| Formula | Symmetry | System | Functional | Remark | Result | experimental value |
|---|---|---|---|---|---|---|
| La<sub>2</sub>O<sub>2</sub>S | P-3m1 | temperature: 300 | Boltzmann equation in PET-MAD, on a structure that the potential relaxed and DFT didn't | - | share of the lattice thermal conductivity that is tunnelling between modes at 300 K by the Boltzmann equation in a learned potential 1.01 %; share of the heat-carrying phonons' scattering that is by four-phonon collisions at 300 K by the Boltzmann equation in a learned potential 4.3 %; free path beyond which half of the heat is carried at 300 K by the Boltzmann equation in a learned potential 67.7 nm; lattice thermal conductivity along a at 300 K by the Boltzmann equation in a learned potential 9.86 W/(m K); lattice thermal conductivity along b at 300 K by the Boltzmann equation in a learned potential 9.86 W/(m K); lattice thermal conductivity along c at 300 K by the Boltzmann equation in a learned potential 8.10 W/(m K) | thermal conductivity 0.05 W/(cm K) (hexagonal, single crystal) |
| SrKBAs<sub>2</sub>O<sub>8</sub> | Cc | - | DFT-HSE06 | - | computed band gap 6.03 eV | - |
| Na2ZnSiTe4 | I-42m | - | strained cells' levels (r²SCAN, without spin-orbit coupling) | - | holes' deformation potential 1.1 eV | - |
| Zr<sub>2</sub>MgO<sub>5</sub> | Cmcm | - | DFT-r2SCAN | - | share of the positive part of the expansion at 300 K that modes with a negative Grüneisen parameter cancel, by r2SCAN 6 %; mean linear thermal expansion at 300 K in the full quasi-harmonic approximation by r2SCAN 6.1 10⁻⁶/K; highest thermal expansion in any direction at 300 K by r2SCAN 8.5 10⁻⁶/K; lowest thermal expansion in any direction at 300 K by r2SCAN 4.4 10⁻⁶/K; thermal expansion along the least expanding axis at 300 K by r2SCAN 4.4 10⁻⁶/K; spread of the thermal expansion among the three axes at 300 K by r2SCAN 4.03 10⁻⁶/K | - |
| Ni<sub>4</sub>P<sub>3</sub>O<sub>12</sub> | I-42d | temperature: 100, grain: 60 | Boltzmann equation in r²SCAN+U | - | mean width of the phonons, as a share of their frequency, at 100 K by the Boltzmann equation in r2SCAN+U 0.26 %; share of the lattice thermal conductivity that is tunnelling between modes at 100 K by the Boltzmann equation in r2SCAN+U 0.73 % | - |
| SnPdSe<sub>2</sub> (010) surface | Pmn2<sub>1</sub> | - | r²SCAN+rVV10 | - | surface energy 0.53 J/m2 | - |
| Cu<sub>2</sub>Pr<sub>4</sub>O<sub>7</sub> | C2/m | - | the Bethe-Salpeter equation for an X-ray absorption spectrum (on r²SCAN's bands) | at one of O's 4 sites | cross-section at the first peak of the O K edge by the Bethe-Salpeter equation 2.04 Mb | - |
| Ag<sub>2</sub>GeTeSe<sub>2</sub> | Imm2 | - | DFT-r2SCAN | - | bulk modulus 47 GPa | - |
| ZrAsTe | Immm | - | r²SCAN+D4 | - | volume 23.9 Å³/atom | - |
| In<sub>4</sub>Ba<sub>3</sub>O<sub>9</sub> | R32 | wavelength: 589 | HSE06 with independent particles, at 589 nm | - | refractive index at 589 nm, if that lies below the direct gap, on HSE06's bands 2.001; birefringence at 589 nm, if that lies below the direct gap, on HSE06's bands 0.051 | - |
| Hf<sub>3</sub>ScN<sub>2</sub> | P-3m1 | - | DFT-r2SCAN | - | formation energy -1.34 eV/atom | - |
| Mn<sub>4</sub>ZrErSi<sub>4</sub> | P4/mmm | - | DFT-r2SCAN | - | bulk modulus 149 GPa | - |
| ScFeLi<sub>2</sub>Si<sub>4</sub>O<sub>12</sub> | C2 | - | r²SCAN+U | - | largest atomic moment 3.99 μB; magnetisation 0.00 T; lead of parallel spins over the best other order -4 meV per magnetic atom | - |
| BiLuTe<sub>3</sub> | R3m | - | HSE06+D3 | - | computed band gap 1.11 eV | - |
| Dy2O2(CO3) | Cmcm | - | DFT-HSE06 | 4f levels left out | computed band gap 6.04 eV | - |
| FeW<sub>5</sub>Ta<sub>6</sub> | Immm | - | DFT-r2SCAN | - | density 17.34 g/cm³; energy above competing phases 39 meV/atom; cohesive energy 7.75 eV/atom; states at Fermi level 0.53 per eV per atom | - |
| In<sub>2</sub>Ge<sub>2</sub>O<sub>7</sub> | Fd-3m | temperature: 300 | Boltzmann equation in PET-MAD, on a structure that the potential relaxed and DFT didn't | - | mean lattice thermal conductivity at 300 K by the Boltzmann equation in a learned potential 3.15 W/(m K); lattice thermal conductivity in its best direction at 300 K by the Boltzmann equation in a learned potential 3.15 W/(m K); lattice thermal conductivity in its worst direction at 300 K by the Boltzmann equation in a learned potential 3.15 W/(m K); ratio of the best direction's lattice thermal conductivity to the worst's at 300 K by the Boltzmann equation in a learned potential 1.00; mean lattice thermal conductivity with one isotope of each element at 300 K by the Boltzmann equation in a learned potential 3.16 W/(m K); mean width of the phonons, as a share of their frequency, at 300 K by the Boltzmann equation in a learned potential 4.54 % | - |
| FeSbS | P21/c | - | DFT-r2SCAN | - | volume 16.5 Å³/atom | volume 16.59 Å³/atom (diffraction) |
| Nb4C3 | C2/m | - | DFT-r2SCAN | - | formation energy -0.67 eV/atom | - |
| CdMg<sub>2</sub>Se<sub>3</sub> | Cmc2<sub>1</sub> | temperature: 900, bands: hse06, carriers: holes, doping: 19 | AMSET without the carriers' screening of phonons (r²SCAN's bands fitted to HSE06's, with spin-orbit coupling) | - | Seebeck coefficient with 10¹⁹ holes per cm³ at 900 K by AMSET 512 μV/K; peak power factor with holes at 900 K by AMSET 5.4 μW/(cm K²); peak power factor with holes at 900 K by AMSET along the best axis 6.6 μW/(cm K²); ratio of the best axis's peak power factor with holes at 900 K by AMSET to the worst axis's at that doping 1.5; peak figure of merit with holes at 900 K for an assumed lattice 0.40 | - |
| Au<sub>2</sub>Ag<sub>3</sub>Ba<sub>3</sub> | P-62m | - | DFT-r2SCAN | - | density 7.32 g/cm³; energy above competing phases 40 meV/atom; cohesive energy 3.18 eV/atom; states at Fermi level 0.28 per eV per atom | - |
| MgBeSn2P4 | I-4 | temperature: 600, bands: hse06, doping: 19 | r²SCAN's bands fitted to HSE06's (with spin-orbit coupling) | - | band gap of the bands used, in HSE06 with spin-orbit coupling, negative for an overlap 1.86 eV | - |
| AgTe<sub>3</sub> (211) surface | Im-3m | - | DFT-r2SCAN | - | surface energy 0.24 J/m2 | - |
| SnGaZnSb<sub>3</sub> | I-42d | - | DFT-r2SCAN | - | density 5.59 g/cm³; energy above competing phases 3 meV/atom; cohesive energy 2.67 eV/atom | - |
| AgInS2 | Pna21 | - | G0W0 from r²SCAN | - | complexity factor of the electrons by G0W0 0.9; electron mass by G0W0, in the lightest direction 0.16 mₑ; electron mass by G0W0, in the heaviest direction 0.17 mₑ; assured complexity factor of the electrons by G0W0 0.9; assured density-of-states mass of the electrons by G0W0 0.16 mₑ | - |
| Ca2In2S5 | Pnma | - | DFT-r2SCAN | - | volume 22.8 Å³/atom | - |
| β-As<sub>2</sub>Te<sub>3</sub> | R-3m | - | DFT-HSE06 | - | computed band gap 0.53 eV | As2Te3 (C2/m): band gap 0.43 eV |
| Al<sub>2</sub>Nb<sub>3</sub>N | P4<sub>1</sub>32 | - | DFT-r2SCAN | - | volume 14.5 Å³/atom | - |
| Sb4Te3Se3 | R3m | (0001) surface | r²SCAN+D4 | - | surface energy 0.14 J/m2 | - |
| TaCa<sub>3</sub>N<sub>3</sub> | Cmcm | - | DFT-r2SCAN | - | shear modulus 49 GPa; Young's modulus 124 GPa | - |
| Zn<sub>5</sub>Cu<sub>2</sub>Ru | I4/mmm | - | r²SCAN, from the optical spectrum | - | plasma energy of the free electrons 5.12 eV | - |
| Y<sub>8</sub>C<sub>5</sub> | C2/m | - | DFT-r2SCAN | - | volume 20.9 Å³/atom | - |